Within PBEsol, cubic barium titanate is found to have an orientationally averaged electronic relative permittivity ε_r,∞ of 6.844, a mean long-wavelength refractive index of 2.616 and a signed birefringence (n_ε − n_ω) of 0.000. Measurements on it find a refractive index of 2.4 (cubic perovskite, single crystal). Measurements on BaTiO3 (P4mm) find an electronic permittivity of 5.76 (approximate, square of visible refractive index 2.4) and a size of the birefringence of 0.056 (single crystal, at 546 nm, 298 K).
hexagonal WMoS4 (tungsten molybdenum sulfide) (No. 187) was studied in LDA, where its orientationally averaged electronic relative permittivity ε_r,∞ equals 12.33.
Within PBE, α-cesium chloride (under biaxial strain of +1.5% in the (001) plane, other dimensions fixed) is found to have an orientationally averaged electronic relative permittivity ε_r,∞ of 2.695, a mean long-wavelength refractive index of 1.642 and a signed birefringence (n_ε − n_ω) of -0.002. In experiments on unstrained CsCl (Pm-3m), the electronic permittivity is 2.6 and the refractive index is 1.651 (at 480.01 nm).
rock-salt cesium fluoride was studied in PBE, where its orientationally averaged electronic relative permittivity ε_r,∞ equals 2.288, its mean long-wavelength refractive index equals 1.513 and its signed birefringence (n_ε − n_ω) equals 0.000. As measured, it has an electronic permittivity of 2.16 and a refractive index of 1.48 (emission peak 390 nm).
Within PBEsol, trigonal Ti2Si3C5 (No. 156) ([0001] axis strained uniaxially by +0.5%) (remark: doubtful) is found to have an orientationally averaged electronic relative permittivity ε_r,∞ of 11.82 and a mean long-wavelength refractive index of 3.438.
monoclinic Sc4AlInN6 (scandium aluminum indium nitride) (No. 6) was studied in r2SCAN (remark: doubtful), where its orientationally averaged electronic relative permittivity ε_r,∞ equals 8.044.
CaSe (Fm-3m) (on the lattice of CaS) was studied in PBE, where its orientationally averaged electronic relative permittivity ε_r,∞ equals 5.993, its mean long-wavelength refractive index equals 2.448 and its signed birefringence (n_ε − n_ω) equals 0.000. Measurements on unstrained CaSe (B1, Fm-3m) find a refractive index of 2.274 (at 589 nm). Measurements on unstrained CaSe (rock-salt, Fm-3m) find an electronic permittivity of 5.04.
rhombohedral sodium bismuth sulfide (NaBiS2) (No. 166) (pressurized to 4.5 GPa) was studied in PBE+D3, where its orientationally averaged electronic relative permittivity ε_r,∞ equals 8.622.
Within PBE, cubic CsO4Cl (F-43m) (-1% uniaxial strain along [110]) is found to have an orientationally averaged electronic relative permittivity ε_r,∞ of 2.094 and a mean long-wavelength refractive index of 1.447. As measured, unstrained CsO4Cl (Pnma) has a refractive index of 1.48 (at 589 nm).
tetragonal zinc gallium selenide (ZnGa2Se4) (No. 82) (with the lattice vectors of ZnIn2Se4) was studied in PBE (remark: doubtful), where its orientationally averaged electronic relative permittivity ε_r,∞ equals 7.623 and its mean long-wavelength refractive index equals 2.761.
PbCd2SeTe2 (Cm) was studied in r2SCAN (remark: doubtful), where its orientationally averaged electronic relative permittivity ε_r,∞ equals 8.023 and its mean long-wavelength refractive index equals 2.833.
trigonal Cd4S3Se (No. 156) (under biaxial strain of -1.5% in the (0001) plane, other dimensions fixed) was studied in PBE (remark: doubtful), where its orientationally averaged electronic relative permittivity ε_r,∞ equals 6.531 and its mean long-wavelength refractive index equals 2.556. When CdSe0.25S0.75 (alloy, P63mc) is measured, the refractive index is 2.32 (film, transmission).